First-principles data

Crystal, Space group, Case, experiment, Theory, Remark, Formation energy [eV per atom]
LaPS, Pnma, -, -, PBEsol, -, -1.71
In₂Al₃GaP₄As₂, C2, -, -, HSE06, -, -0.52
K₂CuAgHf₂S₆, Amm2, -, -, PBEsol, -, -1.25
Sn₃Se₂S₄, Cm, -, -, r²SCAN+D3(BJ), -, -0.53
Sc₅Bi, Cmmm, -, -, HSE06, doubtful: it includes the strain energy of another functional's geometry, -0.25
ZnCdHg₃S₂Te₃, Pm, -, -, PET-OMat-S+D3(BJ) (machine-learned potential), -, -0.26
BaPbZr2O6, R3, -, -, r²SCAN, -, -3.12
LuPtAl, Pnma, -, -, rMS-RPBEl, doubtful: it includes the strain energy of another functional's geometry, -1.18
beta-TiCu₄, -, -, formation enthalpy = -27.65 kJ/mol (calorimetry), PET-MAD-S 1.6 (machine-learned potential), -, -0.09
NaLiCa₂In₂F₁₂, P3, -, -, r²SCAN, -, -3.35
Ba₃TiAl₂O₉, P-3m1, -, -, PBEsol, -, -2.86
palmierite-type Ba₃Nb₂O₈, R-3m, -, -, HSE06, -, -3.06
SnGeBi₄Te₈, P2/m, "two-dimensional crystal, 1 layer", -, LDA, doubtful: it includes the strain energy of another functional's geometry, -0.14
Zr3SSe3Te2, Cm, -, -, optB88-vdW, doubtful: it includes the strain energy of another functional's geometry, -1.37
inverse Heusler Fe₂CoGe, -, -, -, HSE06, doubtful: it includes the strain energy of another functional's geometry, -0.07
V₂CdBr₆, C2/m, -, -, r²SCAN+D3(BJ), -, -1.36